Calculated properties

crystal & symmetry & case & functional & remark & volume per atom [Å3/atom] & lab value \\
\hline
tetragonal In2AsSb & P4/mmm, No. 123 & - & PBE & - & 26.8 & - \\
double perovskite Ba2CoMoO6 & - & pressure: 5 GPa & SevenNet-l3i5 (machine-learned potential) & - & 13.3 & Ba2CoMoO6 (Fm-3m) at ambient pressure: volume = 13.22 Å³/atom (diffraction) \\
trigonal InGaN2 & P3m1, No. 156 & [1-100] axis strained uniaxially by +1.5% & r2SCAN & - & 13.6 & - \\
monoclinic Sc3Ga2AlN6 & Cm, No. 8 & - & PBEsol & - & 12.4 & - \\
rhombohedral Li2ZrWO6 & R3, No. 146 & biaxially strained by -4.5% in the (0001) plane & SevenNet-0+D3(BJ) (machine-learned potential) & - & 10.4 & - \\
orthorhombic NbMo & Cmmm, No. 65 & - & r2SCAN & - & 16.7 & - \\
orthorhombic Si2CO6 & C222, No. 21 & - & SevenNet-0+D3(BJ) (machine-learned potential) & - & 11.7 & - \\
trigonal SnSi5 & P3m1, No. 156 & - & SevenNet-0 (machine-learned potential) & - & 22.3 & - \\
rhombohedral Ru4Ge3Sn & R3, No. 146 & - & PBEsol & - & 14.8 & - \\
rhombohedral RhCo & R-3m, No. 166 & biaxially strained by -3% in the (0001) plane & CHGNet 0.3.0 (machine-learned potential) & - & 12.4 & - \\
rhombohedral IrCo3GeSi3 & R3, No. 146 & pressure: 2.5 GPa & PET-OMat-S (machine-learned potential) & - & 11.9 & - \\
monoclinic ZrPt7Si5Ge3 & Pm, No. 6 & - & PET-OMat-S (machine-learned potential) & - & 16.5 & - \\
anatase TiO2 & - & biaxially strained by +1% in the (001) plane & Buckingham (force field) & - & 11.5 & unstrained TiO2 (I41/amd): volume = 11.37 Å³/atom (298 K, diffraction) \\
rhombohedral InGaScAlO6 & R3, No. 146 & [0001] axis strained uniaxially by -1.5% & PBE & - & 10.9 & - \\
2H-MoTe2 & - & pressure: 0.5 GPa & r²SCAN+rVV10 & - & 25.4 & MoTe2 (P63/mmc) at ambient pressure: volume = 24.96 Å³/atom (diffraction) \\
rhombohedral Pb3Sn2S2Se3 & R3m, No. 160 & biaxially strained by +1.5% in the (001) plane & MACE-MPA-0 (machine-learned potential) & - & 28.5 & - \\
orthorhombic Pb2Si2CGe3 & Amm2, No. 38 & - & PBEsol & - & 22.7 & - \\
orthorhombic WMoFeB2 & Cmmm, No. 65 & - & PBEsol & - & 10.3 & - \\
trigonal EuGeN2 & P3m1, No. 156 & biaxially strained by -2% in the (0001) plane & PBEsol & - & 15.1 & - \\
rhombohedral HgPSe2 & R-3m, No. 166 & pressure: 1.5 GPa & PBE & - & 21.8 & - \\
rhombohedral Al5As4Sb & R3m, No. 160 & [0001] axis strained uniaxially by +0.8% & GFN1-xTB (tight binding) & - & 22.5 & - \\
monoclinic Na2H2OS & Pm, No. 6 & [001] axis strained uniaxially by +0.8% & PET-OMAD-S (machine-learned potential) & - & 14.1 & - \\
orthorhombic IrCuAl & Fmmm, No. 69 & - & SCAN & doubtful: it relaxed to a cell whose proportions differ from the given one's by over 8% & 13.2 & - \\
GaAlNAs & P3m1 & -3% biaxial strain in the (0001) plane & LDA & - & 15.5 & - \\
monoclinic Ta2TiVC4 & C2/m, No. 12 & [010] axis strained uniaxially by -2.4% & PET-OMAD-S (machine-learned potential) & - & 10.0 & - \\
MgCdW2O6 & Pmn21 & -1.2% biaxial strain in the (010) plane & PET-OMAD-S (machine-learned potential) & - & 10.7 & - \\
cubic Ba2ZrMoO6 & Fm-3m, No. 225 & [111] axis strained uniaxially by -2.4% & LDA & - & 13.3 & - \\
In2GaP2As & P3m1 & - & GFN1-xTB (tight binding) & - & 25.1 & - \\
1T-SnSe2 & - & [0001] axis strained uniaxially by -0.75% & MACE-MPA-0+D3(BJ) (machine-learned potential) & - & 25.6 & unstrained SnSe2 (P-3m1): volume = 25.74 Å³/atom (diffraction) \\
trigonal Zr2NbO6 & P-3m1, No. 164 & - & PBE & - & 10.9 & - \\
tetragonal Sn2GeSiO8 & I-4, No. 82 & biaxially strained by +1.5% in the (100) plane & PET-OMat-S (machine-learned potential) & - & 10.6 & - \\
cubic NaLaFeTaO6 & F-43m, No. 216 & pressure: 9 GPa & PBEsol & doubtful & 10.9 & - \\